Simulation summary

Formula	Space group	Case	Theory	Remark	Result	experiment
Sr2La8TiSi5O26	P1	-	DFT-HSE06	-	theoretical bandgap 6.0 eV	-
orthorhombic Mg$_{2}$TeO$_{5}$(110)	Cmcm	-	DFT-r2SCAN	-	valence band maximum below the vacuum level 7.1 eV	-
hexagonal Pd$_{2}$Au$_{3}$In$_{3}$(0001)	P$\bar{6}$2m	-	RPBE	-	surface formation energy 0.6 J m-2	-
Mg4VO5	I4/m	(001) surface	HSE06, as a correction to r²SCAN+rVV10	-	ionisation energy calculated with HSE06 2.79 eV; EA (HSE06) -0.54 eV	-
orthorhombic Sc$_{7}$SiS$_{5}$	Cmcm	-	DFT-r2SCAN	-	shear modulus G 56 GPa; modulus of elasticity 141 GPa	-
cubic Sc$_{4}$Sn$_{3}$	I$\bar{4}$3d	-	DFT-PBEsol	-	bulk modulus K 76 GPa	-
rhombohedral Y$_{3}$N$_{2}$(01$\bar{1}$5)	R$\bar{3}$m	-	r²SCAN+rVV10	-	work function φ 2.6 eV	-
hexagonal LuPt$_{2}$B	P6$_{2}$22	-	r²SCAN+rVV10	-	theoretical bandgap 0.0 eV	-
tetragonal Ag$_{2}$InBSe$_{4}$	I$\bar{4}$	neutral Ag vacancy defect, at the Ag-rich extreme	r²SCAN+rVV10	-	E$_{form}$ 0.4 eV	-
monoclinic NaSbS$_{2}$	-	-	DFT-r2SCAN	-	theoretical bandgap 1.2 eV	band gap 1.73 eV (monoclinic, powder, 300 K, UV-Vis diffuse reflectance)
rhombohedral LiSb$_{2}$Te$_{4}$	R$\bar{3}$m	-	r²SCAN+rVV10	-	density ρ 6.05 g cm⁻³; E$_{hull}$ (compound itself excluded from the hull) 27 meV per atom; cohesive energy of the solid 2.78 eV/atom; total DOS at the Fermi energy 0.37 per eV per atom	-
trigonal AuBi$_{2}$(0001)	P$\bar{3}$m1	-	r²SCAN+D4	-	work function φ 3.9 eV	-
trigonal Ce$_{3}$P$_{2}$Te	P$\bar{3}$m1	-	DFT-r2SCAN	-	density ρ 5.91 g cm⁻³; E$_{hull}$ (compound itself excluded from the hull) -8 meV per atom; cohesive energy of the solid 5.30 eV/atom; total DOS at the Fermi energy 0.34 per eV per atom	-
orthorhombic HoAu$_{3}$(021)	Pmmn	-	DFT-r2SCAN	-	work function φ 4.1 eV	-
hexagonal Sc$_{2}$GeN	P6$_{3}$/mmc	-	DFT-r2SCAN	-	shear modulus G 88 GPa; modulus of elasticity 216 GPa	-
hexagonal Er$_{3}$GeN$_{2}$	P6$_{3}$/mmc	-	DFT-r2SCAN	-	atomic volume 17 Å³/atom	-
CsBiO2	C2/c	-	DD-RSH-CAM with spin-orbit coupling	-	theoretical bandgap 4.6 eV	-
Hf2Zr8MnSb5	I422	-	DFT-r2SCAN	-	largest local moment 3.63 Bohr magnetons; volume magnetization μ$_{0M}$ 0.00 T; unsigned degree of spin polarisation at E$_{F}$ 0.00 %; FM stabilisation energy against the most favourable competing order -30 meV per magnetic atom	-
MgBe2Te3	Cmc21	-	vdW-DF3-opt2	-	magnetization M 0.0 Bohr magnetons per atom	-
cubic Li$_{2}$CuSn(331)	Fm$\bar{3}$m	-	DFT-r2SCAN	-	surface formation energy 0.5 J m-2	-
Sr4Pd3Zn	Pmm2	-	r²SCAN+rVV10	-	atomic volume 28 Å³/atom	-
monoclinic Hg$_{2}$WO$_{4}$	C2/c	-	DFT-r2SCAN	-	ε$_{∞}$ (r2SCAN) 5.66	-
tetragonal V$_{2}$Pt$_{3}$	I4/mmm	-	DFT-r2SCAN	-	shear modulus G 115 GPa; modulus of elasticity 294 GPa	-
tetragonal Zr$_{2}$PdSb$_{3}$(110)	P$\bar{4}$m2	-	DFT (LDA)	-	surface formation energy 1.2 J m-2	-
orthorhombic Mn$_{2}$FeGa$_{3}$	Cmce	-	DFT-r2SCAN	-	ΔE for the lowest-energy site swap of two unlike atoms 0.01 eV	-
Nb3Tc2	I4/mmm	-	DFT-r2SCAN	-	atomic volume 16 Å³/atom	-
tetragonal Al$_{4}$Sb$_{3}$As	I$\bar{4}$2m	-	the study of doping limits (r²SCAN+rVV10, against HSE06's band edges)	-	CBM energy minus n-type Fermi-level pinning energy -0.25 eV; p-type dopability limit above the valence band edge -0.45 eV	-
tetragonal Fe$_{3}$Ir$_{4}$	I4/mmm	-	DFT-r2SCAN	the magnetic order is undecided	magnetization M 0.4 Bohr magnetons per atom	-
Ni31Si12	P321	neutral Ni vacancy, Ni-rich	DFT-r2SCAN	-	E$_{form}$ 0.6 eV	-
rhombohedral Ge$_{4}$Te$_{3}$Se	R3m	-	r²SCAN+rVV10	-	theoretical bandgap 0.3 eV	-
orthorhombic Gd$_{2}$SiO$_{5}$	Pnma	-	DFT-r2SCAN	the magnetic order is undecided	largest local moment 6.86 Bohr magnetons; volume magnetization μ$_{0M}$ 0.40 T; FM stabilisation energy against the most favourable competing order -3 meV per magnetic atom	-
orthorhombic LuAcO$_{3}$	Pnma	-	DFT-HSE06	-	theoretical minimum direct band gap 5.77 eV	-